La2SeS2 (space group Pnma) | DFT (PBE) | density: 5.34 g/cm^3 | energy above the convex hull of competing phases: -8 meV atom⁻¹ | energy of cohesion: 5.60 eV/atom
EuPd2Au (space group P4/mmm) | r2SCAN meta-GGA | formation enthalpy: -0.6 eV/atom
Y3O4Cl (space group R-3m) | r²SCAN+rVV10 | formation enthalpy: -3.7 eV/atom
silver(I) fluoride (space group P63/mmc) | r2SCAN meta-GGA | magnetization M: 0.0 Bohr magnetons per atom
Li3LaBi2 (space group P-3m1) | r²SCAN+rVV10 | rigidity modulus: 30 GPa | elastic modulus: 72 GPa
sodium lutetium sulfide (space group R-3m), gap: HSE06, wavelength: 450, thickness: 500 | r²SCAN+rVV10 | calculated Kane energy EP of the lowest direct interband transition: 3.04 eV
Na2MgI4 (space group Pnma) | r2SCAN meta-GGA | density: 3.52 g/cm^3 | energy above the convex hull of competing phases: 15 meV atom⁻¹ | energy of cohesion: 2.63 eV/atom
ThCuAl (space group P63mc) | r2SCAN meta-GGA | magnetization M: 0.0 Bohr magnetons per atom
gold(I) chloride (space group Cmme) | r²SCAN+D4 | volume: 25 Å³ per atom
KCdAs (space group P63/mmc), temperature: 300 | Boltzmann equation in PET-MAD, on a structure that the potential relaxed and DFT didn't | mean phonon thermal conductivity κph at 300 K from the Peierls-Boltzmann equation with a learned interatomic potential: 2.13 W m⁻¹ K⁻¹ | lattice thermal conductivity (LTC) along the highest-LTC direction, MLFF-based BTE, 300 K: 2.71 W m⁻¹ K⁻¹ | lowest principal lattice thermal conductivity (LTC) at 300 K from a phonon BTE calculation with a machine learning potential (MLP): 0.99 W m⁻¹ K⁻¹ | lattice thermal conductivity anisotropy ratio κ_max/κ_min at 300 K (BTE, machine-learned potential): 2.73 | mean lattice contribution to the thermal conductivity at 300 K with all elements monoisotopic (Boltzmann equation, machine-learnt potential): 2.15 W m⁻¹ K⁻¹ | mean relative phonon linewidth at 300 K (BTE, machine-learning potential): 2.8 %
RbLiS (space group P213) | r2SCAN meta-GGA | volume: 25 Å³ per atom [observed: RbLiS (P4/nmm): volume = 23.67 Å³/atom (diffraction)]
Li2PdI6 (space group P-31m) | r²SCAN+rVV10 | calculated band gap Eg: 0.8 eV
LiAg2TaO4 (space group C2/c) | DFT (PBE) | formation enthalpy: -1.7 eV/atom
Th7Ni3 (space group P63mc) | DFT (PBE) | formation enthalpy: -0.3 eV/atom
RbKIBr (space group Pmmn) | DFT (PBE) | magnetization M: 0.0 Bohr magnetons per atom
CoAu2CrO4 (space group P-3m1) | r²SCAN+U | site magnetic moment (max.): 2.41 μ_B | saturation magnetic polarisation Js: 0.00 T | energy of the lowest non-ferromagnetic order relative to the ferromagnetic state: -10 meV per magnetic atom
Li5Fe4MoO10 (space group C2/m) | r²SCAN+U | formation enthalpy: -2.0 eV/atom
LiTl3Mo2O8 (space group P63mc) | r2SCAN meta-GGA | formation enthalpy: -1.8 eV/atom
LiAuI4 (space group Pc) | optB86b-vdW | volume: 34 Å³ per atom [observed: LiAuI4 (P21/c): volume = 33.09 Å³/atom (diffraction)]
Rh2Pt5B (space group P-6m2) | r2SCAN meta-GGA | site magnetic moment (max.): 0.09 μ_B | saturation magnetic polarisation Js: 0.05 T | magnitude of the spin polarisation P at the Fermi energy: 6 % | energy of the lowest non-ferromagnetic order relative to the ferromagnetic state: 0.0 meV per magnetic atom
vacancy-ordered double perovskite rubidium hexachloroplatinate | HSEsol | calculated band gap Eg: 3.3 eV
BaZnSbAs (space group P4/nmm) | r2SCAN meta-GGA | magnetization M: 0.0 Bohr magnetons per atom
Ti3Te (space group Pm-3n) | r2SCAN meta-GGA | volume: 17 Å³ per atom
Sr2Rh3Ag (space group R-3m) | DFT (PBEsol) (remark: the magnetic order is undecided) | magnetization M: 0.0 Bohr magnetons per atom